First-principles data

[DFT (PBEsol)] Bi2Al2Li3 [C2/m], -1.6% biaxial strain in the (100) plane: cell volume per atom = 22.5 Å³ per atom
[r2SCAN meta-GGA] ZnMgO2 [Pmc21], -1.6% uniaxial strain along [100]: cell volume per atom = 11.8 Å³ per atom
[DFT (PBEsol)] hexagonal close-packed Ni: cell volume per atom = 10.5 Å³ per atom [measured: Ni (Fm-3m): volume 10.94 Å³/atom (diffraction)]
[MACE-MPA-0 (machine-learned potential)] BiTlS2 [R-3m], at 4 GPa: cell volume per atom = 25.8 Å³ per atom [measured: BiTlS2 (R-3m) at ambient pressure: volume 26.59 Å³/atom (295 K, diffraction)]
[DFT (PBEsol)] Ga2CoZr6 [P-62m]: cell volume per atom = 19.2 Å³ per atom
[DFT (PBE)] ZnGeN2 [P3m1]: cell volume per atom = 12.0 Å³ per atom [measured: ZnGeN2 (Pna21): volume 11.40 Å³/atom (diffraction)]
[LDA+U] stannite SnHgCu2S4: cell volume per atom = 20.4 Å³ per atom
[PET-OMAD-S (machine-learned potential)] ZrHfO4 [P-4m2], at 6 GPa: cell volume per atom = 10.6 Å³ per atom